Calculations on PtNiCu2 in Pmm2 with GGA-PBEsol yield a mean atomic volume of 12.1 A^3/atom.

Calculations on PbSe₂ (lead diselenide) in Pa-3, cubic with BEEF-vdW yield a mean atomic volume of 33.1 A^3/atom.

With optB86b-vdW, we obtain for calcium palladium arsenide (CaPd₂As₄) in I4/mmm, tetragonal a mean atomic volume of 22.9 A^3/atom.

With HSE, we obtain for Pb2SnSTe2 in P3m1 (+1.6% biaxial strain in the (0001) plane) a mean atomic volume of 31.5 A^3/atom.

Calculations on AuLa₂LiO₂Se₂ in P-4m2, tetragonal (+1.6% biaxial strain in the (001) plane) with r²SCAN+D3(BJ)-ATM yield a mean atomic volume of 19.3 A^3/atom.

With SCAN, we obtain for half-Heusler lithium zinc nitride (-0.5% uniaxial strain along [111]) a mean atomic volume of 9.6 A^3/atom. As measured, unstrained LiZnN (F-43m) has a volume of 9.67 Å³/atom (diffraction).

Calculations on platinum nickel germanide (PtNi₃Ge₂) in P4mm, tetragonal with GGA-PBEsol yield a mean atomic volume of 12.8 A^3/atom.

With LDA, we obtain for SnCuLiMgS₄ in I-4, tetragonal (+3% biaxial strain in the (001) plane) a mean atomic volume of 20.6 A^3/atom.